DFT results

tetragonal CuInSn2P4 (space group I-4) by DFT (r2SCAN) → volume 23.4 Å^3/atom
cubic PaZrTc2 (space group Fm-3m) by DFT (r2SCAN) → volume 18.9 Å^3/atom
orthorhombic Ni2PtGa3 (space group Cmmm) by DFT (r2SCAN) → volume 15.1 Å^3/atom
rhombohedral Ge2H (space group R-3m) by HSE06+D3 → volume 18.0 Å^3/atom
NaMgPd2 (space group P4/mmm) by DFT (PBE) → volume 17.7 Å^3/atom
monoclinic Ca4Ni3C5 (space group C2/m) by r2SCAN+rVV10 → volume 15.4 Å^3/atom
trigonal CaMg2Sb2 (space group P-3m1) by DFT (r2SCAN) → volume 28.5 Å^3/atom [observed: volume 28.51 Å³/atom (diffraction)]
orthorhombic Ge2P2S (space group Cmc2_1) by DFT (r2SCAN) → volume 21.9 Å^3/atom